First-principles data

PBE+D3(BJ) predicts that In2AlAs2Sb (space group P3m1) has an elastic constant C33 of 103.0 GPa, an elastic constant C44 of 21.19 GPa, a Poisson's ratio (Hill average) of 0.302 and a Vickers hardness (empirical estimate) of 3.632 GPa. PBEsol predicts that aluminium (Al) (space group I4/mmm) has an elastic constant C33 of 111.7 GPa, an elastic constant C44 of 38.50 GPa, a Poisson's ratio (Hill average) of 0.328, a longitudinal speed of sound in a polycrystal of 6.710 km/s, a transverse speed of sound in a polycrystal of 3.393 km/s and an elastic Debye temperature of 447.5 K. In the lab, Al (Fm-3m) shows a longitudinal speed of sound of 6.32 km/s (at 5 MHz) and a transverse speed of sound of 3.12 km/s (by resonant ultrasound spectroscopy, on an annealed polycrystal). In the lab, Al (face-centered cubic, Fm-3m) shows a Poisson's ratio of 0.34. In the lab, Al (fcc, Fm-3m) shows a Debye temperature of 390 K (calorimetric). PBEsol gives Ta5NbN6 (space group P-62m) an elastic constant C33 of 707.4 GPa, an elastic constant C44 of 201.0 GPa, a Poisson's ratio (Hill average) of 0.254, a longitudinal speed of sound in a polycrystal of 6.637 km/s, a transverse speed of sound in a polycrystal of 3.813 km/s and an elastic Debye temperature of 562.9 K. PBE+D3(BJ) predicts that Al2NP (space group R3m) has an elastic constant C33 of 286.4 GPa and an elastic constant C44 of 52.15 GPa. LDA predicts that HfZr2N3 (space group P-3m1) has an elastic constant C33 of 463.9 GPa, an elastic constant C44 of 214.7 GPa and a Poisson's ratio (Hill average) of 0.252. PBEsol predicts that TaNbC (space group P3m1) has an elastic constant C33 of 482.9 GPa and an elastic constant C44 of 102.9 GPa. PBEsol gives Pt2SSeTe2 (space group P3m1) an elastic constant C33 of 69.45 GPa and an elastic constant C44 of 43.18 GPa. PBE gives CdZrSb2 (space group P3m1) an elastic constant C33 of 64.36 GPa, an elastic constant C44 of 19.64 GPa and a Poisson's ratio (Hill average) of 0.345.